HSE06 hybrid DFT predicts that Mg2IrH7 in Fm-3m has a calculated band gap of 3.0 eV.
r2SCAN+rVV10 gives trirutile Cr<sub>2</sub>WO<sub>6</sub> a bulk modulus of 239 GPa.
r2SCAN+U gives orthorhombic Mn<sub>3</sub>O<sub>2</sub>F<sub>2</sub> in Imma, orthorhombic a net moment of 0.0 μB/atom.
PBE with spin-orbit coupling, by independent particles and with the shift to HSE06's gap, where absorption reaches 1 per μm gives orthorhombic LiPbBr<sub>3</sub> in Pnma, orthorhombic (gap: HSE06, wavelength: 589, thickness: 500) a photon energy at which absorption reaches 1 per μm with spin-orbit coupling of 3.49 eV.
r2SCAN meta-GGA predicts that tetragonal Hf<sub>5</sub>Ni<sub>2</sub>Bi in I4/mcm, tetragonal has a density of 12.70 g/cm³, an energy above competing phases of 62 meV/atom, a cohesive energy of 5.72 eV/atom and a states at Fermi level of 0.61 per eV per atom.
r2SCAN meta-GGA predicts that rhombohedral cesium dicyanamide in R3, rhombohedral has an energy of formation of -0.2 eV/atom.
r2SCAN+rVV10 predicts that kesterite-type copper nickel tin sulfide has an energy of formation of -0.4 eV/atom.
r2SCAN meta-GGA predicts that orthorhombic AcNiSn<sub>2</sub> in Cmcm, orthorhombic has a calculated band gap of 0.0 eV.
G0W0 with the Bethe-Salpeter equation (from r2SCAN) predicts that orthorhombic rhodium vanadate in Pnc2, orthorhombic (remark: estimated for the indirect exciton, with the direct one at 0.90 eV) has a calculated optical gap by G0W0 and the Bethe-Salpeter equation of 0.55 eV.
r2SCAN meta-GGA gives triclinic LuU<sub>2</sub>O<sub>6</sub> in P-1, triclinic an energy of formation of -3.7 eV/atom.
r2SCAN meta-GGA gives orthorhombic HfRhAl in Pnma, orthorhombic a volume of 17 Å³/atom.
HSE06 hybrid DFT predicts that tetragonal lead fluorochloride in P4<sub>2</sub>/mmc, tetragonal has a calculated band gap of 4.1 eV. Experimentally, PbClF (P4/nmm) has a band gap of 5.2 eV (single crystal, reflection spectroscopy).
r2SCAN+rVV10 gives monoclinic chromium trichloride a volume of 22 Å³/atom. In the lab, CrCl3 (P3212) shows a volume of 22.60 Å³/atom (diffraction).
r2SCAN+rVV10 predicts that Tl4SnTe3 in I4/mcm has a density of 8.63 g/cm³, an energy above competing phases of 0 meV/atom and a cohesive energy of 2.88 eV/atom. Experimentally, it has a density of 8.53 g/cm³ (tetragonal, directly measured).
r2SCAN meta-GGA predicts that rhombohedral LiAg<sub>2</sub>IrF<sub>6</sub> in R-3, rhombohedral has an energy of formation of -1.8 eV/atom.
r2SCAN meta-GGA gives Sc2Pt5Be2Al in P4/mbm a density of 12.75 g/cm³, an energy above competing phases of -14 meV/atom, a cohesive energy of 5.89 eV/atom and a states at Fermi level of 0.39 per eV per atom.
r2SCAN meta-GGA gives tetragonal LiScZrO<sub>4</sub> in P4<sub>3</sub>22, tetragonal a net moment of 0.0 μB/atom.
r2SCAN meta-GGA gives Fe4NiP in C2/m an energy of formation of -0.1 eV/atom.
r2SCAN+U gives triclinic Ba<sub>3</sub>Sr<sub>2</sub>Fe<sub>3</sub>O<sub>12</sub> in P1, triclinic an energy of formation of -2.3 eV/atom.
DFT (PBE) gives TlY2F7 in C2/m a density of 5.93 g/cm³, an energy above competing phases of 45 meV/atom and a cohesive energy of 5.47 eV/atom.
HSE06+D3 gives orthorhombic iridium(III) selenide in Pbcn, orthorhombic (spin-paired calculation) a calculated band gap of 1.1 eV.
HSE06 hybrid DFT gives tetragonal Rb<sub>2</sub>MgCrF<sub>6</sub> in P4/mmm, tetragonal a narrowing of the HSE06 gap on aligning the spins of 1.31 eV and a HSE06 gap with parallel spins of 2.52 eV.
r2SCAN meta-GGA predicts that hexagonal Mn<sub>2</sub>PbSb in P-6m2, hexagonal has a density of 8.16 g/cm³, an energy above competing phases of 55 meV/atom, a cohesive energy of 3.03 eV/atom and a states at Fermi level of 0.38 per eV per atom.
HSE06 hybrid DFT gives Al2Te3 in Cc a calculated least direct gap of 2.25 eV and a calculated band gap with spin-orbit coupling of 1.98 eV. In the lab, Al2Te3 (hexagonal, P63mc) shows a band gap of 2.3 eV. In the lab, Al2Te3 (phase not stated) shows a band gap of 2.5 eV.